Simulation summary

Compound	Symmetry	System	experiment	Functional	Result
AgCuHgI4	P222	Ga dopant on a Hg site (GaHg), 1-in-4 replacement	-	GGA-PBE	lattice constant a 6.261 Å; lattice constant b 6.423 Å; lattice constant c 6.503 Å; mean distance from the doped site to its 4 nearest neighbours 2.845 Å; change in volume per atom -0.014 %
4H-CdI2	-	Se dopant on an I site (SeI) (site 1 of 2), 1-in-16 replacement	-	PBE+D3(BJ)	lattice constant a 4.207 Å; lattice constant c 13.60 Å; mean distance from the doped site to its 3 nearest neighbours 2.716 Å; change in volume per atom -1.958 %
WGeSi	-	(010) film, ~8 Å thick ({001} of the parent tetragonal lattice)	-	GGA-PBE	lattice constant a 4.646 Å; lattice constant b 4.655 Å; mean distance to the nearest neighbour 2.591 Å; height between the outermost atoms 7.179 Å
HgZnTe2	P-4m2	In substituting for Zn, 12.5% In	-	GGA-PBE	lattice constant a 4.550 Å; lattice constant c 6.521 Å; mean distance from the doped site to its 4 nearest neighbours 2.886 Å; change in volume per atom 2.165 %
Hf2PtNiGe2	P-4m2	Cu substituting for Ni, 1 in 4	-	GGA-PBE	lattice constant a 4.254 Å; lattice constant c 6.117 Å; mean distance from the doped site to its 8 nearest neighbours 2.606 Å; change in volume per atom 0.469 %
ZrNbO4	P-4m2	-	-	GGA-PBE	lattice constant a 3.593 Å; lattice constant c 5.174 Å; density 6.168 g/cm³; mean distance to the nearest neighbour 2.060 Å; mean distance from Nb to its 4 nearest neighbours 2.045 Å
Fe3CoPt5Ni3	P2/m	-	-	GGA-PBE	lattice constant a 5.321 Å; lattice constant b 3.787 Å; lattice constant c 8.282 Å
Mg3ZnO4	Pmmm	-	-	r²SCAN	lattice constant a 2.988 Å; lattice constant b 4.219 Å; lattice constant c 5.968 Å; density 4.465 g/cm³; mean distance to the nearest neighbour 2.102 Å; mean distance from Mg to its 6 nearest neighbours 2.106 Å
SnGe4Si	Imm2	-	-	GGA-PBEsol	lattice constant a 4.088 Å; lattice constant b 4.104 Å; lattice constant c 17.33 Å
GeS	-	sheet	-	GGA-PBE	lattice constant a 3.658 Å; lattice constant b 4.465 Å; height between the outermost atoms 2.558 Å
RhO2	P42/mnm	N dopant on an O site (NO), 1-in-16 replacement	-	r²SCAN	lattice constant a 4.493 Å; lattice constant c 3.089 Å; mean distance from the doped site to its 3 nearest neighbours 1.895 Å; change in volume per atom 0.138 %
Sn2S2SeTe	P3m1	As dopant on a S site (AsS) (site 1 of 2), 12.5% As doping	-	PBE+D3(BJ)	lattice constant a 3.810 Å; lattice constant c 11.90 Å; mean distance from the doped site to its 3 nearest neighbours 2.694 Å; change in volume per atom -1.180 %
marcasite-type RuP2	Pnnm	Ge dopant on a P site (GeP), 12.5% Ge doping	-	r²SCAN	lattice constant a 5.198 Å; lattice constant b 5.923 Å; lattice constant c 2.902 Å; mean distance from the doped site to its 4 nearest neighbours 2.435 Å; change in volume per atom 2.287 %
alpha-quartz SiO2	P3221	N substituting for O, 5.56% N	-	GGA-PBEsol	lattice constant a 4.961 Å; lattice constant c 5.460 Å; mean distance from the doped site to its 2 nearest neighbours 1.707 Å; change in volume per atom 0.715 %
W3MoS5Se3	Pm	-	-	rev-vdW-DF2	lattice constant a 5.566 Å; lattice constant b 3.219 Å; lattice constant c 12.75 Å
ZrPdSn	F-43m	-	a = 6.321 Å (diffraction), density = 8.32 g/cm³ (AgAsMg type, powder, X-ray density)	GGA-PBEsol	lattice constant a 6.307 Å; density 8.376 g/cm³; mean distance to the nearest neighbour 2.731 Å; shortest distance between two atoms 2.731 Å
TaNbC	P3m1	-	-	r²SCAN	lattice constant a 3.123 Å; lattice constant c 4.963 Å
BiSb3Te6	-	Br dopant on a Te site (BrTe) (site 1 of 6) in a sheet, 1-in-12 replacement	-	GGA-PBE	lattice constant a 4.409 Å; lattice constant b 7.527 Å; height between the outermost atoms 7.391 Å; mean distance from the doped site to its 3 nearest neighbours 3.072 Å; change in area per atom 2.188 %
Fe3Co	R-3m	Ni substituting for Co, 12.5% Ni	-	GGA-PBEsol	lattice constant a 7.911 Å; lattice constant c 2.427 Å; mean distance from the doped site to its 8 nearest neighbours 2.440 Å; change in volume per atom -0.063 %
Cs4HgCdTe2	R-3m	(0001) biaxial strain ε = -2% (a {111} plane of the underlying cubic structure)	-	GGA-PBE	lattice constant a 6.330 Å; lattice constant c 31.90 Å
Na6MnCl8	Fm-3m	Mg dopant on a Na site (MgNa), 16.7% Mg doping	-	GGA-PBE	lattice constant a 11.23 Å; mean distance from the doped site to its 6 nearest neighbours 2.609 Å; change in volume per atom -2.400 %
RuNiAl2	Fm-3m	Pt dopant on a Ni site (PtNi), 1-in-8 replacement	-	GGA-PBE	lattice constant a 5.919 Å; mean distance from the doped site to its 8 nearest neighbours 2.611 Å; change in volume per atom 1.081 %
Mo2S2SeTe	P3m1	I substituting for Te, 25% I	-	rVV10	lattice constant a 3.341 Å; lattice constant c 13.09 Å; mean distance from the doped site to its 3 nearest neighbours 2.832 Å; change in volume per atom -0.057 %
β-AlGaO3	-	-	-	GGA-PBE	lattice constant a 12.28 Å; lattice constant b 3.026 Å; lattice constant c 5.765 Å; β of the conventional cell 103.3 °